Relaxed structures from a DFT study of Ga on Nb's site in LiNbO3 (R3c)

They can include metastable forms and reference structures, such as a clean host or a free molecule. Learned potentials proposed many of the starting structures, and made any amorphous part.

A periodic cell (GaLi16Nb15O48, charge +2), relaxed in r2SCAN with forces of up to 0.57 eV/Å left:
80
Lattice="-5.1376 -8.8986 0 -10.2753 0 0 -5.1376 -2.9662 -9.2559" pbc="T T T"
Li -17.945 -7.426 -9.228
Li -12.814 -7.377 -9.246
Li -10.282 -2.981 -9.226
Nb -12.86 -10.381 -8.566
Nb -10.24 -5.945 -8.572
Nb -18.017 -10.39 -8.531
Nb -15.367 -5.885 -8.538
O -6.899 -2.991 -7.752
O -14.55 -10.56 -7.676
O -17.282 -8.828 -7.663
O -14.382 -7.296 -7.66
O -11.914 -6.202 -7.673
O -9.383 -10.505 -7.577
O -12.114 -8.947 -7.592
O -9.23 -7.257 -7.64
O -6.754 -6.073 -7.649
O -14.627 -4.408 -7.581
O -9.661 -4.393 -7.645
O -11.898 -2.845 -7.637
Li -12.738 -4.544 -7.061
Li -15.399 -8.891 -6.991
Li -10.201 -8.819 -6.958
Li -7.845 -4.514 -7.002
Ga -5.306 -2.965 -6.892
Nb -12.852 -7.435 -6.256
Nb -7.624 -7.436 -6.256
Nb -10.287 -2.915 -6.245
O -13.798 -8.816 -5.353
O -11.137 -7.697 -5.373
O -8.257 -5.796 -5.395
O -11.385 -4.28 -5.376
O -16.119 -10.302 -5.347
O -8.665 -8.738 -5.334
O -16.244 -7.559 -5.346
O -13.474 -5.858 -5.348
O -5.875 -4.08 -5.26
O -8.636 -3.162 -5.337
O -5.72 -1.757 -5.276
Li -10.204 -5.947 -4.812
O -5.082 -2.968 -4.655
Li -15.359 -5.886 -4.586
Li -7.682 -1.547 -4.586
Li -7.612 -10.209 -4.46
Nb -15.355 -8.884 -3.947
Nb -10.218 -8.813 -3.887
Nb -7.789 -4.463 -3.886
Nb -12.725 -4.609 -3.844
O -11.898 -9.103 -3.055
O -6.691 -5.775 -3.066
O -4.19 -4.687 -3.068
O -12.22 -2.931 -3.122
O -4.085 -1.33 -3.069
O -6.74 -9.091 -3.002
O -14.708 -7.389 -2.981
O -9.528 -7.331 -3.003
O -11.817 -5.936 -2.965
O -9.44 -4.627 -3.025
O -7.085 -2.908 -3.028
O -9.286 -1.329 -2.978
Li -5.123 -2.98 -2.465
Li -7.627 -7.418 -2.324
Li -10.3 -2.938 -2.294
Li -12.836 -7.499 -2.236
Nb -5.123 -5.9 -1.604
Nb -7.651 -1.508 -1.604
Nb -2.597 -1.492 -1.601
Nb -10.245 -5.943 -1.509
Li -15.404 -8.908 -0.934
O -8.417 -8.848 -0.762
O -6.14 -7.282 -0.752
O -11.152 -1.712 -0.765
O -13.479 -8.819 -0.743
O -11.234 -7.302 -0.665
O -13.739 -6.104 -0.691
O -8.55 -6.079 -0.689
O -10.941 -4.404 -0.687
O -5.822 -4.378 -0.736
O -3.535 -2.88 -0.721
O -8.666 -2.831 -0.69
O -5.992 -1.658 -0.719

A periodic cell (GaLi16Nb15O48, charge +4), relaxed in r2SCAN with forces of up to 0.29 eV/Å left:
80
Lattice="-5.1376 -8.8986 0 -10.2753 0 0 -5.1376 -2.9662 -9.2559" pbc="T T T"
Li -7.722 -7.418 -9.25
Li -10.235 -3.008 -9.229
Nb -12.877 -10.358 -8.567
Nb -15.381 -5.958 -8.576
Nb -10.238 -5.931 -8.563
Nb -17.962 -10.379 -8.523
O -14.544 -10.573 -7.665
O -14.367 -7.308 -7.676
O -11.896 -6.207 -7.662
O -14.57 -4.466 -7.657
O -6.9 -2.97 -7.746
O -9.353 -10.463 -7.556
O -12.116 -8.931 -7.601
O -17.262 -8.827 -7.644
O -9.198 -7.237 -7.648
O -6.721 -6.055 -7.607
O -9.66 -4.375 -7.646
O -11.908 -2.841 -7.582
Ga -5.223 -3.002 -7.155
Li -15.366 -8.905 -6.955
Li -10.221 -8.77 -7.033
Li -12.721 -4.568 -7.024
Li -7.839 -4.5 -7.029
Nb -7.62 -7.452 -6.261
Nb -12.85 -7.436 -6.253
Nb -10.273 -2.926 -6.231
O -13.822 -8.793 -5.361
O -11.139 -7.721 -5.36
O -8.317 -5.817 -5.377
O -16.09 -10.306 -5.345
O -8.667 -8.742 -5.317
O -16.257 -7.542 -5.333
O -13.449 -5.843 -5.347
O -11.341 -4.288 -5.345
O -5.699 -3.964 -5.344
O -8.572 -3.175 -5.326
O -5.653 -1.786 -5.292
Li -10.284 -5.974 -4.927
O -5.515 -2.884 -4.55
Li -7.592 -10.236 -4.463
Li -15.311 -5.932 -4.536
Li -7.854 -1.477 -4.522
Nb -15.376 -8.867 -3.949
Nb -10.171 -8.77 -3.861
Nb -7.919 -4.556 -3.886
Nb -12.711 -4.619 -3.822
O -11.886 -9.161 -3.096
O -6.696 -5.752 -3.084
O -4.195 -4.657 -3.082
O -12.217 -2.928 -3.129
O -7.051 -2.944 -3.084
O -4.096 -1.346 -3.075
O -6.74 -9.089 -2.999
O -14.711 -7.368 -2.989
O -9.509 -7.303 -2.97
O -9.496 -4.625 -2.972
O -9.262 -1.309 -2.997
O -11.819 -5.957 -2.933
Li -12.861 -7.498 -2.27
Li -7.613 -7.42 -2.284
Li -5.062 -2.988 -2.253
Li -10.311 -2.884 -2.313
Nb -5.121 -5.896 -1.6
Nb -7.644 -1.479 -1.6
Nb -2.591 -1.491 -1.603
Nb -10.273 -5.972 -1.474
Li -15.416 -8.906 -0.968
O -8.398 -8.844 -0.765
O -6.141 -7.267 -0.752
O -8.647 -2.861 -0.769
O -11.15 -1.722 -0.764
O -13.485 -8.83 -0.722
O -13.742 -6.126 -0.675
O -8.568 -6.076 -0.681
O -10.973 -4.42 -0.676
O -5.801 -4.365 -0.74
O -3.548 -2.873 -0.733
O -5.985 -1.66 -0.726
O -11.238 -7.346 -0.638
Li -7.653 -4.416 0

A periodic cell (GaLi16Nb15O48, charge +1, atomic moments summing to 0.9 μB), relaxed in r2SCAN with forces of up to 0.52 eV/Å left:
80
Lattice="-5.1376 -8.8986 0 -10.2753 0 0 -5.1376 -2.9662 -9.2559" pbc="T T T"
Li -17.963 -7.406 -9.232
Li -12.828 -7.371 -9.221
Li -10.181 -3.069 -9.244
Nb -17.638 -10.334 -8.748
Nb -12.855 -10.348 -8.524
Nb -10.261 -5.965 -8.536
Nb -15.441 -5.898 -8.52
O -14.517 -10.546 -7.653
O -17.254 -8.846 -7.664
O -11.966 -6.115 -7.685
O -6.866 -6.135 -7.698
O -11.784 -2.87 -7.717
O -6.766 -2.855 -7.661
O -12.176 -8.824 -7.627
O -14.436 -7.266 -7.641
O -9.309 -7.339 -7.649
O -14.87 -4.353 -7.607
O -9.6 -4.415 -7.649
O -9.091 -10.648 -7.32
Li -12.89 -4.438 -7.098
Li -7.766 -4.502 -6.954
Li -15.385 -8.875 -6.878
Li -10.356 -8.851 -6.785
Ga -5.552 -3.012 -6.272
Nb -12.872 -7.358 -6.235
Nb -7.708 -7.416 -6.225
Nb -10.292 -2.968 -6.222
O -13.9 -2.452 -6.194
O -16.08 -10.306 -5.357
O -8.398 -5.879 -5.356
O -13.542 -5.74 -5.382
O -11.007 -10.299 -5.345
O -8.712 -8.751 -5.337
O -13.85 -8.721 -5.337
O -16.315 -7.583 -5.333
O -11.215 -7.564 -5.34
O -6.154 -4.392 -5.267
O -11.372 -4.278 -5.341
O -8.624 -3.154 -5.337
Li -10.199 -5.994 -4.653
Li -12.862 -10.365 -4.62
Li -7.637 -10.26 -4.587
Li -15.398 -5.912 -4.629
Nb -10.339 -8.997 -3.962
Nb -7.598 -4.453 -3.955
Nb -15.408 -8.888 -3.91
Nb -12.784 -4.602 -3.829
O -6.82 -9.097 -3.052
O -9.629 -7.385 -3.072
O -9.419 -4.637 -3.091
O -12.229 -2.915 -3.143
O -11.985 -9.092 -2.999
O -14.727 -7.34 -3.028
O -6.734 -5.836 -2.964
O -4.237 -4.628 -3.046
O -7.061 -2.925 -2.987
O -4.158 -1.4 -3.046
O -9.294 -1.34 -3.006
O -11.893 -5.919 -2.931
Li -12.888 -7.501 -2.357
Li -7.737 -7.482 -2.364
Li -5.145 -2.998 -2.289
Li -10.297 -2.938 -2.329
Nb -10.094 -5.847 -1.714
Nb -5.148 -5.966 -1.573
Nb -7.713 -1.484 -1.569
Nb -2.6 -1.501 -1.626
O -11.098 -7.361 -0.751
O -11.183 -1.729 -0.772
O -8.352 -8.848 -0.732
O -8.513 -6.1 -0.728
O -10.94 -4.466 -0.731
O -5.81 -4.409 -0.719
O -3.571 -2.863 -0.72
O -8.719 -2.83 -0.683
O -6.035 -1.687 -0.712
O -13.522 -8.835 -0.634
O -6.063 -7.322 -0.64
O -13.734 -6.168 -0.644
Li -10.317 -0.1 -0.003

A periodic cell (GaLi16Nb15O48, charge +3, atomic moments summing to 0.9 μB), relaxed in r2SCAN with forces of up to 0.40 eV/Å left:
80
Lattice="-5.1376 -8.8986 0 -10.2753 0 0 -5.1376 -2.9662 -9.2559" pbc="T T T"
Li -12.793 -7.386 -9.243
Li -7.721 -7.435 -9.23
Li -10.265 -3.011 -9.221
Nb -12.876 -10.364 -8.567
Nb -15.381 -5.993 -8.582
Nb -10.239 -5.946 -8.564
Nb -17.984 -10.39 -8.525
O -6.916 -2.988 -7.762
O -14.544 -10.572 -7.662
O -14.379 -7.34 -7.666
O -11.908 -6.222 -7.667
O -14.538 -4.507 -7.706
O -12.107 -8.946 -7.592
O -17.291 -8.837 -7.65
O -9.216 -7.255 -7.638
O -6.734 -6.061 -7.618
O -9.665 -4.391 -7.64
O -11.892 -2.846 -7.61
O -9.353 -10.511 -7.527
Ga -5.227 -3.07 -7.206
Li -15.399 -8.91 -6.952
Li -10.205 -8.816 -6.972
Li -12.71 -4.571 -7.043
Li -7.85 -4.508 -7
Nb -12.843 -7.44 -6.248
Nb -7.638 -7.423 -6.241
Nb -10.284 -2.926 -6.232
O -13.804 -8.813 -5.352
O -11.14 -7.697 -5.351
O -8.273 -5.797 -5.373
O -11.361 -4.289 -5.353
O -5.616 -3.91 -5.41
O -16.108 -10.308 -5.345
O -8.673 -8.723 -5.309
O -16.247 -7.558 -5.347
O -13.46 -5.859 -5.345
O -8.6 -3.175 -5.333
O -5.718 -1.694 -5.247
Li -10.235 -5.953 -4.861
O -5.25 -2.81 -4.66
Li -7.611 -10.205 -4.456
Li -15.33 -5.915 -4.549
Li -7.797 -1.514 -4.521
Nb -15.37 -8.872 -3.957
Nb -10.204 -8.767 -3.841
Nb -12.723 -4.614 -3.828
Nb -7.868 -4.466 -3.847
O -6.68 -5.746 -3.098
O -4.198 -4.657 -3.075
O -12.227 -2.927 -3.125
O -4.095 -1.311 -3.054
O -11.89 -9.106 -3.044
O -6.735 -9.089 -2.995
O -14.714 -7.372 -2.994
O -9.505 -7.281 -2.981
O -9.48 -4.607 -2.98
O -7.078 -2.916 -3.049
O -9.277 -1.311 -2.988
O -11.825 -5.948 -2.938
Li -7.612 -7.41 -2.31
Li -5.112 -2.978 -2.316
Li -10.329 -2.899 -2.315
Li -12.861 -7.511 -2.241
Nb -5.125 -5.899 -1.602
Nb -7.667 -1.519 -1.591
Nb -2.598 -1.488 -1.592
Nb -10.26 -5.973 -1.491
Li -15.409 -8.917 -1.037
O -8.414 -8.84 -0.762
O -6.143 -7.278 -0.759
O -11.161 -1.718 -0.764
O -13.49 -8.838 -0.723
O -13.748 -6.127 -0.681
O -8.562 -6.072 -0.676
O -10.987 -4.426 -0.689
O -5.813 -4.376 -0.737
O -8.673 -2.879 -0.74
O -3.552 -2.878 -0.724
O -6.002 -1.674 -0.713
O -11.235 -7.331 -0.642

A periodic cell (GaLi16Nb15O48, charge +4), relaxed in HSE06 with forces of up to 0.26 eV/Å left:
80
Lattice="-5.1376 -8.8986 0 -10.2753 0 0 -5.1376 -2.9662 -9.2559" pbc="T T T"
Li -12.758 -7.421 -9.227
Li -7.718 -7.364 -9.234
Li -10.295 -3.024 -9.23
Nb -12.898 -10.359 -8.474
Nb -17.896 -10.315 -8.482
Nb -15.378 -6.033 -8.486
Nb -10.25 -5.928 -8.526
Ga -5.09 -2.983 -8.502
O -9.3 -10.494 -7.685
O -14.647 -4.5 -7.709
O -6.764 -2.85 -7.71
O -14.489 -10.602 -7.581
O -12.16 -8.897 -7.594
O -17.292 -8.828 -7.588
O -14.377 -7.294 -7.59
O -9.213 -7.2 -7.603
O -11.868 -6.221 -7.604
O -6.74 -6.112 -7.597
O -9.694 -4.411 -7.597
O -11.856 -2.804 -7.614
Li -10.202 -8.871 -7.063
Li -12.809 -4.523 -7.077
Li -7.735 -4.408 -7.035
Li -15.381 -8.904 -6.949
Nb -12.795 -7.43 -6.198
Nb -7.69 -7.386 -6.203
Nb -10.32 -2.971 -6.197
O -16.089 -10.33 -5.333
O -13.811 -8.779 -5.339
O -8.712 -8.679 -5.299
O -11.167 -7.724 -5.28
O -16.303 -7.583 -5.325
O -13.402 -5.903 -5.288
O -8.249 -5.82 -5.295
O -11.41 -4.248 -5.308
O -5.791 -3.959 -5.328
O -8.711 -3.251 -5.274
O -5.207 -2.854 -5.214
O -5.947 -1.841 -5.172
Li -10.259 -5.932 -5.069
Li -15.242 -6.02 -4.479
Li -7.924 -1.588 -4.477
Li -7.627 -10.164 -4.438
Nb -15.381 -8.875 -4.062
Nb -10.191 -8.746 -3.775
Nb -12.697 -4.61 -3.753
Nb -7.878 -4.49 -3.774
O -4.174 -4.703 -3.065
O -7.108 -2.917 -3.058
O -4.065 -1.298 -3.069
O -11.824 -9.122 -2.965
O -6.679 -9.14 -2.985
O -14.801 -7.416 -2.993
O -6.703 -5.708 -3
O -12.219 -2.983 -2.999
O -9.266 -1.239 -2.989
O -9.531 -7.325 -2.888
O -11.798 -5.896 -2.882
O -9.434 -4.637 -2.883
Li -12.855 -7.489 -2.269
Li -7.6 -7.426 -2.283
Li -5.1 -2.974 -2.259
Li -10.295 -2.894 -2.294
Li -15.409 -8.914 -1.619
Nb -5.075 -5.931 -1.556
Nb -7.718 -1.527 -1.559
Nb -2.574 -1.448 -1.558
Nb -10.247 -5.951 -1.442
O -8.355 -8.843 -0.716
O -13.716 -6.133 -0.711
O -5.728 -4.435 -0.677
O -8.697 -2.851 -0.73
O -3.562 -2.773 -0.683
O -6.09 -1.723 -0.666
O -13.666 -8.929 -0.628
O -5.978 -7.372 -0.649
O -11.253 -7.305 -0.646
O -8.577 -6.128 -0.635
O -10.935 -4.416 -0.639
O -11.152 -1.53 -0.644

A periodic cell (GaLi16Nb15O48, charge +4), relaxed in DD-RSH-CAM with forces of up to 0.22 eV/Å left:
80
Lattice="-5.1376 -8.8986 0 -10.2753 0 0 -5.1376 -2.9662 -9.2559" pbc="T T T"
Li -12.758 -7.444 -9.23
Li -7.694 -7.35 -9.241
Li -10.325 -3.011 -9.239
Nb -12.916 -10.368 -8.466
Nb -17.913 -10.316 -8.487
Nb -15.359 -6.027 -8.481
Nb -10.254 -5.926 -8.548
Ga -5.129 -2.981 -8.501
O -9.313 -10.501 -7.724
O -14.66 -4.484 -7.73
O -6.789 -2.846 -7.707
O -14.496 -10.618 -7.569
O -12.183 -8.914 -7.59
O -17.329 -8.828 -7.584
O -14.357 -7.271 -7.58
O -9.218 -7.157 -7.569
O -11.836 -6.238 -7.571
O -6.715 -6.128 -7.596
O -9.733 -4.435 -7.56
O -11.862 -2.779 -7.61
Li -10.212 -8.859 -7.106
Li -12.806 -4.509 -7.101
Li -7.759 -4.429 -7.054
Li -15.395 -8.897 -6.953
Nb -12.798 -7.446 -6.186
Nb -7.67 -7.382 -6.199
Nb -10.338 -2.958 -6.188
Li -10.253 -5.929 -5.533
O -16.086 -10.326 -5.318
O -13.82 -8.778 -5.329
O -8.697 -8.636 -5.275
O -11.165 -7.745 -5.293
O -16.299 -7.604 -5.321
O -13.378 -5.942 -5.259
O -8.222 -5.806 -5.312
O -11.44 -4.231 -5.32
O -5.79 -3.975 -5.279
O -8.755 -3.258 -5.253
O -5.176 -2.879 -5.206
O -5.918 -1.861 -5.176
Li -15.206 -6.036 -4.461
Li -7.931 -1.613 -4.478
Li -7.635 -10.124 -4.427
Nb -15.379 -8.879 -4.054
Nb -10.181 -8.711 -3.768
Nb -7.903 -4.505 -3.765
Nb -12.675 -4.622 -3.742
O -4.154 -4.734 -3.065
O -7.14 -2.927 -3.065
O -4.042 -1.258 -3.067
O -6.662 -9.157 -2.974
O -11.793 -9.133 -2.966
O -14.823 -7.424 -2.985
O -6.718 -5.692 -2.98
O -12.228 -3.007 -2.968
O -9.258 -1.225 -2.983
O -9.537 -7.326 -2.84
O -11.802 -5.883 -2.835
O -9.425 -4.639 -2.84
Li -12.85 -7.5 -2.253
Li -7.608 -7.418 -2.267
Li -5.084 -2.971 -2.302
Li -10.289 -2.902 -2.286
Li -15.391 -8.915 -1.618
Nb -5.074 -5.94 -1.558
Nb -7.717 -1.533 -1.57
Nb -2.57 -1.431 -1.557
Nb -10.25 -5.944 -1.429
O -13.627 -8.928 -0.662
O -8.348 -8.843 -0.71
O -13.729 -6.14 -0.714
O -5.707 -4.45 -0.658
O -8.698 -2.832 -0.724
O -3.559 -2.745 -0.669
O -6.101 -1.74 -0.658
O -5.972 -7.372 -0.649
O -11.261 -7.279 -0.621
O -8.593 -6.143 -0.61
O -10.91 -4.409 -0.616
O -11.155 -1.504 -0.636

A periodic cell (GaLi16Nb15O48, net moment 2 μB), relaxed in HSE06 with forces of up to 0.16 eV/Å left:
80
Lattice="-5.1376 -8.8986 0 -10.2753 0 0 -5.1376 -2.9662 -9.2559" pbc="T T T"
Li -12.861 -7.417 -9.227
Li -10.283 -2.985 -9.243
Nb -10.272 -5.95 -8.557
Nb -18.005 -10.375 -8.538
Nb -12.84 -10.388 -8.526
Nb -15.392 -5.89 -8.532
O -14.499 -10.611 -7.671
O -9.362 -10.56 -7.687
O -12.222 -8.863 -7.659
O -17.347 -8.842 -7.675
O -14.4 -7.229 -7.666
O -9.271 -7.23 -7.655
O -11.918 -6.168 -7.691
O -6.771 -6.125 -7.688
O -9.686 -4.403 -7.676
O -14.78 -4.388 -7.647
O -11.887 -2.791 -7.642
O -6.732 -2.804 -7.639
Li -12.833 -4.538 -7.038
Li -7.813 -4.434 -7.042
Li -15.398 -8.881 -6.939
Li -10.264 -8.892 -6.895
Ga -5.168 -2.849 -6.456
Nb -12.85 -7.405 -6.226
Nb -7.661 -7.41 -6.248
Nb -10.29 -2.947 -6.234
O -16.038 -10.322 -5.36
O -13.849 -8.719 -5.354
O -16.321 -7.63 -5.36
O -11.217 -7.609 -5.355
O -13.467 -5.859 -5.374
O -8.242 -5.823 -5.389
O -11.362 -4.231 -5.363
O -8.662 -3.203 -5.366
O -10.862 -10.294 -5.329
O -8.681 -8.658 -5.337
O -6.014 -4.25 -5.283
O -13.791 -3.028 -5.301
Li -7.607 -1.551 -4.662
Li -7.7 -10.289 -4.582
Li -15.333 -5.911 -4.595
Li -10.259 -6.047 -4.544
Nb -10.32 -8.993 -3.976
Nb -15.393 -8.907 -3.911
Nb -12.81 -4.478 -3.892
Nb -7.765 -4.473 -3.897
O -6.768 -9.133 -3.051
O -9.685 -7.372 -3.065
O -4.228 -4.651 -3.094
O -7.078 -2.937 -3.074
O -11.931 -9.129 -3.029
O -14.785 -7.367 -3.043
O -11.869 -5.792 -3.015
O -6.731 -5.76 -3.02
O -9.382 -4.674 -3.047
O -12.201 -2.96 -3.006
O -9.282 -1.317 -3.029
O -4.106 -1.317 -3.031
Li -12.852 -7.451 -2.27
Li -7.754 -7.441 -2.319
Li -5.14 -2.974 -2.345
Li -10.298 -2.987 -2.226
Nb -10.273 -5.996 -1.593
Nb -5.151 -5.945 -1.608
Nb -7.706 -1.478 -1.615
Nb -2.57 -1.488 -1.599
O -13.477 -8.862 -0.727
O -8.327 -8.869 -0.719
O -11.289 -7.277 -0.702
O -6.136 -7.246 -0.716
O -8.63 -6.179 -0.722
O -13.782 -6.15 -0.741
O -10.878 -4.444 -0.733
O -5.764 -4.413 -0.734
O -8.716 -2.79 -0.73
O -3.574 -2.795 -0.719
O -11.2 -1.707 -0.73
O -6.079 -1.712 -0.734
Li -15.413 -8.902 -0.026
Li -12.799 -4.445 -0.002
